Calculated properties

| crystal | space group | system | experimental value | theory | remark | result |
|---|---|---|---|---|---|---|
| Ba3In2O6 | I4/mmm, #139 | - | band gap = 2.8 eV (tetragonal, powder) | mTASK | - | theoretical energy gap 2.11 eV |
| Fe2WCSn | P4/mmm, #123 | under biaxial strain of -2% in the (001) plane | - | PBEsol+DMFT | - | largest long-lived d-shell local moment in the paramagnetic state 1.245 μB; max. instantaneous d moment 2.007 μB; quasiparticle mass renormalization 3.298 |
| Zr2MoSb | P4/mmm, #123 | - | - | PET-OMat-S (machine-learned potential) | without LO-TO splitting | highest Γ-point phonon frequency 219 cm⁻¹ |
| Ti3Cu2In3 | P-62m, #189 | under biaxial strain of +0.8% in the (0001) plane | - | hybrid DFT (HSE06) | doubtful | E(ε) − E(0) 1.248 meV/atom; mean biaxial stress (tension positive) 1.480 GPa |
| In2Al4N3As3 | P3m1 | +4.5% shear strain between [0001] and [1-100] | - | DFT (r2SCAN) | - | mean nearest-neighbor separation 2.133 Å; smallest first-neighbour distance of indium 2.177 Å; longest In bond length in the first coordination shell 2.209 Å |
| Ba2IrO4 | I4/mmm, #139 | under biaxial strain of -1% in the (001) plane | - | hybrid DFT (HSE06) | - | volume 14.9 Å^3/atom |
| Ga4NAs2Sb | R3m | - | - | DFT (PBEsol) | - | volume 21.1 Å^3/atom |
| Cd2InBiO6 | R3 | - | - | DFT-LDA | doubtful: it includes the strain energy of another functional's geometry | ΔH_f -1.40 eV/atom |